Simulation summary

Within r²SCAN+SOC, p-type carriers in F2 Na1 O2 V1 (P2₁, monoclinic) is found to have a 900 K Seebeck coefficient when doped to 1e+18 carriers per cubic centimeter of 815 μV K⁻¹, a 900 K Seebeck coefficient when doped to 1e+19 carriers per cubic centimeter of 617 μV K⁻¹, a 900 K Seebeck coefficient when doped to 1e+20 carriers per cubic centimeter of 418 μV K⁻¹ and a 900 K Seebeck coefficient when doped to 1e+21 carriers per cubic centimeter of 215 μV K⁻¹.

Electrons as charge carriers in Be1 Se2 Zn1 (Pmn2₁, orthorhombic) was studied in r²SCAN+SOC, where its peak τ-scaled power factor σS²/τ at 300 K under the constraint abs(S) ≥ 100 μV K⁻¹ equals 24 ×10¹⁰ W/(m K² s).

B1 Fe1 O3 (Pnma, orthorhombic) was studied in r²SCAN+U, where its vibrational Helmholtz energy A_vib at 50 K equals 99 meV per atom, its vibrational Helmholtz energy A_vib at 100 K equals 99 meV per atom, its vibrational Helmholtz energy A_vib at 200 K equals 93 meV per atom, its vibrational Helmholtz energy A_vib at 298 K equals 83 meV per atom, its vibrational Helmholtz energy A_vib at 600 K equals 19 meV per atom and its vibrational Helmholtz energy A_vib at 1000 K equals -116 meV per atom.

Within r²SCAN and r²SCAN+rVV10, MoTe2 (P-6m2) is found to have an ε_inf of 14.4, a vibrational part of the static dielectric constant of 1.05, an index of refraction (n) of 3.80, a n_max − n_min of 1.604, a below-bandgap Fresnel reflectance of 0.340 and an αe of 15.5 Å³ per formula unit. When MoTe2 (2H, P63/mmc) is measured, the electronic permittivity is 8.4 (along c, from reflectance at 1.6 um, at liquid-nitrogen temperature) and the refractive index is 4.84 (at 1550 nm, in the basal plane, spectroscopic ellipsometry). When MoTe2 (P63/mmc) is measured, the size of the birefringence is 1.54 (roughly, negative, for light of 1,550 nm, by spectroscopic ellipsometry, on exfoliated multilayer flakes).